formula  space group  system  theory  remark  result  expt.
TiReS4  -  2D sheet  PBE  -  D(E) averaged from about 0.2 eV below to about 0.2 eV above E_F 0.305 states/eV per atom  -
Li2IrFeO4  R-3m  at 3 GPa  PBE  doubtful: the run may have ended in a false, metastable or unconverged electronic or spin state  D(E) averaged from about 0.2 eV below to about 0.2 eV above E_F 0.959 states/eV per atom; spin polarization near the Fermi level 6.58 %; largest local magnetic moment (spin contribution) 1.935 Bohr magnetons  -
TiTa2Nb2N5  C2/m  biaxially strained by +1% in the (001) plane  PBE  -  D(E) averaged from about 0.2 eV below to about 0.2 eV above E_F 0.366 states/eV per atom; strain energy E_s 3.730 meV atom⁻¹; average in-plane stress (σ_xx + σ_yy)/2 (tensile > 0) 5.721 GPa  -
Cu2Te (dicopper telluride)  Fm-3m  -  PBE+D4  -  D(E) averaged from about 0.2 eV below to about 0.2 eV above E_F 0.060 states/eV per atom; elastic stiffness constant C11 75.94 GPa; elastic stiffness constant C12 86.25 GPa; elastic stiffness constant C44 -9.91 GPa  -
EuSrSeTe  R3m  -  SCAN  doubtful  D(E) averaged from about 0.2 eV below to about 0.2 eV above E_F 0.272 states/eV per atom; spin polarization near the Fermi level 94.09 %  -
PtNiSi  F-43m  -  revPBE  -  D(E) averaged from about 0.2 eV below to about 0.2 eV above E_F 0.649 states/eV per atom; average Fermi velocity 6.349 10⁵ m/s  -
BaHfZn2  P4/mmm  +2% [110] uniaxial strain, lateral dimensions fixed  LDA  -  D(E) averaged from about 0.2 eV below to about 0.2 eV above E_F 0.671 states/eV per atom; average Fermi velocity 3.920 10⁵ m/s  -
ZrTiPd2Si4  Pm  -1% biaxial strain in the (100) plane  PBEsol  -  D(E) averaged from about 0.2 eV below to about 0.2 eV above E_F 0.309 states/eV per atom; strain energy E_s 1.836 meV atom⁻¹; average in-plane stress (σ_xx + σ_yy)/2 (tensile > 0) -1.750 GPa  -
Mn6NiAlC2  P4/mmm  -  r2SCAN  -  D(E) averaged from about 0.2 eV below to about 0.2 eV above E_F 0.394 states/eV per atom; spin polarization near the Fermi level -4.02 %; largest local magnetic moment (spin contribution) 2.925 Bohr magnetons  -
NiCoB2  P21/m  -1.5% [100] uniaxial strain, lateral dimensions fixed  vdW-DF  -  D(E) averaged from about 0.2 eV below to about 0.2 eV above E_F 0.481 states/eV per atom  -
ordered TiGa0.25Al0.75  Cmmm  -  PBEsol  -  D(E) averaged from about 0.2 eV below to about 0.2 eV above E_F 0.858 states/eV per atom  -
Co4HfNbSi4  Cmmm  biaxially strained by +0.8% in the (010) plane  PBE  -  D(E) averaged from about 0.2 eV below to about 0.2 eV above E_F 0.533 states/eV per atom; strain energy E_s 1.797 meV atom⁻¹; average in-plane stress (σ_xx + σ_yy)/2 (tensile > 0) 2.732 GPa  -
PtAuNiAl  Pmmm  at 9 gigapascals  LDA  doubtful  D(E) averaged from about 0.2 eV below to about 0.2 eV above E_F 0.222 states/eV per atom  -
AlCo  P-6m2  constrained to the TiCo lattice  PBEsol  -  D(E) averaged from about 0.2 eV below to about 0.2 eV above E_F 0.672 states/eV per atom; average Fermi velocity 4.349 10⁵ m/s; spin polarization near the Fermi level -29.10 %; largest local magnetic moment (spin contribution) 0.716 Bohr magnetons  -
TaVS5  I4mm  -  PBEsol  -  D(E) averaged from about 0.2 eV below to about 0.2 eV above E_F 0.578 states/eV per atom  -
ZrSnSe4  -  2D sheet, constrained to the VSnSe4 lattice  PBE  -  D(E) averaged from about 0.2 eV below to about 0.2 eV above E_F 0.172 states/eV per atom  -
BiVSe4  P-6m2  -  r2SCAN+rVV10  -  D(E) averaged from about 0.2 eV below to about 0.2 eV above E_F 0.433 states/eV per atom; spin polarization near the Fermi level 21.81 %; largest local magnetic moment (spin contribution) 1.269 Bohr magnetons  -
face-centered cubic elemental lead  -  at 3 gigapascals  WC  -  D(E) averaged from about 0.2 eV below to about 0.2 eV above E_F 0.471 states/eV per atom; average Fermi velocity 14.86 10⁵ m/s; intraband plasma frequency ω_p (isotropic average) 9.936 eV; orientation-averaged ρλ product 7.590 10⁻¹⁶ Ω m²  Pb (Fm-3m) at ambient pressure: plasma energy 7.36 eV (from a Drude fit to permittivity)
fluorite-type Al2Cu  Fm-3m  -  PBEsol  -  D(E) averaged from about 0.2 eV below to about 0.2 eV above E_F 0.280 states/eV per atom; average Fermi velocity 11.49 10⁵ m/s; G_H 58.64 GPa; E_VRH 147.9 GPa; elastic stiffness constant C11 170.1 GPa; elastic stiffness constant C12 70.03 GPa  Al2Cu (I4/mcm): shear modulus 41.4 GPa (4.2 K, ultrasonic pulse-echo), Young's modulus 103 GPa
Ti2NbRu4Al  R-3m  biaxially strained by +1.6% in the (11-20) plane  PBE  -  D(E) averaged from about 0.2 eV below to about 0.2 eV above E_F 0.172 states/eV per atom; strain energy E_s 7.904 meV atom⁻¹; average in-plane stress (σ_xx + σ_yy)/2 (tensile > 0) 5.661 GPa  -
GeSi2C2  R3m  -  MS2  -  D(E) averaged from about 0.2 eV below to about 0.2 eV above E_F 0.122 states/eV per atom  -
SnV3Ge4  P-43m  -  PBEsol  -  D(E) averaged from about 0.2 eV below to about 0.2 eV above E_F 1.074 states/eV per atom; spin polarization near the Fermi level 84.12 %; largest local magnetic moment (spin contribution) 0.929 Bohr magnetons  -
rock-salt ScN  Fm-3m  -  PBEsol+SOC  -  D(E) averaged from about 0.2 eV below to about 0.2 eV above E_F 0.030 states/eV per atom  -
TiNbCo4Al2  Pmm2  -  PW91  -  D(E) averaged from about 0.2 eV below to about 0.2 eV above E_F 0.922 states/eV per atom  -